Q: What does DFT-r2SCAN give for tetragonal As3Be4Na (space group P4/mmm)?
A: The volume is 16.4 Å³ per atom.

Q: What does DFT-PBEsol give for tetragonal AgCa2Ga4Pd3 (space group P-4m2) (-0.5% biaxial strain in the (001) plane)?
A: The volume is 18.6 Å³ per atom.

Q: What does DFT (LDA) give for cubic AgPdSn (space group F-43m)?
A: The volume is 19.7 Å³ per atom.

Task: estimate the DFT-PBEsol result for Cd3Zn2Te5 (space group Cm).
Answer: volume 31.3 Å³ per atom

Q: What does rev-vdW-DF2 give for monoclinic Bi4Sb2Se9 (space group Cm)?
A: The volume is 28.4 Å³ per atom.

Q: What does DFT-PBEsol give for cubic Bi4Se8Si (space group F-43m)?
A: The volume is 29.9 Å³ per atom.

Q: What does DFT-PBEsol give for trigonal PbS3Zn2 (space group P3m1)?
A: The volume is 23.2 Å³ per atom.

Q: What does PET-OMat-S (machine-learned potential) give for orthorhombic CaNiSi2 (space group Cmcm)?
A: The volume is 16.9 Å³ per atom.

Q: What does DFT-r2SCAN give for NbCo3Zn2 (space group P4/mmm)?
A: The volume is 12.9 Å³ per atom.

Q: What does DFT-r2SCAN give for triclinic ordered Tl2Si0.5Ge0.5S5 (space group P1)?
A: The volume is 29.0 Å³ per atom.

Task: estimate the DFT-r2SCAN result for trigonal Al6AsN5 (space group P31m).
Answer: volume 11.9 Å³ per atom

Q: What does PET-OMat-S (machine-learned potential) give for rhombohedral ordered In2.5Al0.5As0.5P3.5 (space group R3m) (-3% biaxial strain in the (0001) plane)?
A: The volume is 24.1 Å³ per atom.

Q: What does DFT-HSE06 give for Ga2Al2PAs3 (space group P3m1) (-1% uniaxial strain along [0001])?
A: The volume is 22.2 Å³ per atom.

Q: What does DFT-r2SCAN give for tetragonal Au3Ta2 (space group I4/mmm) (+1% uniaxial strain along [100])?
A: The volume is 17.5 Å³ per atom.

Q: What does SCAN+rVV10 give for trigonal GeSb4Se7 (space group P-3m1) (+0.5% uniaxial strain along [1-100])?
A: The volume is 26.3 Å³ per atom.

Q: What does DFT-PBEsol give for monoclinic GeSn2Te3 (space group C2/c)?
A: The volume is 29.1 Å³ per atom.

Q: What does MACE-MPA-0 (machine-learned potential) give for tetragonal As3RbZn4 (space group P4/mmm) (+0.5% biaxial strain in the (001) plane)?
A: The volume is 23.6 Å³ per atom.
In experiments on unstrained As3RbZn4 (P4/mmm), the volume is 22.52 Å³/atom (200 K, diffraction).

Q: What does r2SCAN+D3(BJ) give for monoclinic HfS3 (space group P21/m) (+3% uniaxial strain along [100])?
A: The volume is 20.7 Å³ per atom.

Q: What does rVV10 give for C2H6Hg (space group P21/c)?
A: The volume is 10.7 Å³ per atom.

Task: estimate the rev-vdW-DF2 result for SnClI (space group Pnma).
Answer: volume 31.1 Å³ per atom

Task: estimate the DFT-HSE06 result for In5AlP3Sb3 (space group Amm2) (+2.4% uniaxial strain along [010]).
Answer: volume 24.3 Å³ per atom

Q: What does r2SCAN+rVV10 give for monoclinic PtSe4Ta (space group C2/m)?
A: The volume is 22.9 Å³ per atom.

Q: What does DFT-r2SCAN give for Mg2RuCu (space group P4/mmm)?
A: The volume is 14.8 Å³ per atom.

Q: What does DFT-PBEsol give for In5P3Sb2 (space group Imm2) (+4.5% biaxial strain in the (001) plane)?
A: The volume is 29.7 Å³ per atom.